Compound; Symmetry; Case; Theory; Remark; Result; experiment
silver indium telluride (AgInTe2); #160; -; revTPSS; -; volume 34 A^3/atom; AgInTe2 (I-42d): volume = 33.02 Å³/atom (diffraction)
SnSi2; #12; -; r2SCAN; -; "ρ 3.963 g cm⁻³; average nearest-neighbour interatomic distance 2.427 Å; a 13.53 Å; length of lattice vector b 4.100 Å; c-axis length 5.834 Å; β (conventional cell) 115.1 deg"; -
CaVO2H; #123; -; PBEsol+DMFT; not the ground state; "maximum long-time d-shell magnetic moment in the paramagnetic phase 1.582 μB; max. d-shell μ_inst 2.122 μB; mass enhancement m*/m 4.487"; -
indium monoselenide (InSe); #216; -; RPA@r2SCAN; -; enthalpy of formation -0.2 eV/atom; InSe (phase not stated): formation enthalpy = -28 kcal/mol (298 K)
gallium arsenate (GaAsO4); #141; -; r2SCAN+D3(BJ); -; volume 10 A^3/atom; GaAsO4 (P3121): volume = 13.61 Å³/atom (173 K, diffraction)
Ba3MgO4; #65; -; LDA (VWN); -; electron effective mass m* 0.57 m0; -
Ti2Cr2C3; #12; -; PBEsol; -; volume 10 A^3/atom; -
AgCuZnSiTe4; #82; -; r2SCAN+D4; -; enthalpy of formation -0.2 eV/atom; -
ZrSn2S4Se2; #156; under an applied pressure of 2 GPa; r2SCAN+D3(BJ); -; volumetric strain -5.468 %; -
ScRh3; Pm-3m; -; r2SCAN; -; "ρ 9.934 g cm⁻³; average nearest-neighbour interatomic distance 2.755 Å; a 3.896 Å; mean bond length between the Sc site and its 12 nearest neighbours 2.755 Å"; a = 3.903 Å (polycrystal)
Ti6CN5; P-3m1; -; HSE06; -; enthalpy of formation -1.7 eV/atom; -
Sc3AlN4; #221; under an applied pressure of 5 GPa; PBEsol; -; calculated smallest direct gap 0.251 eV; -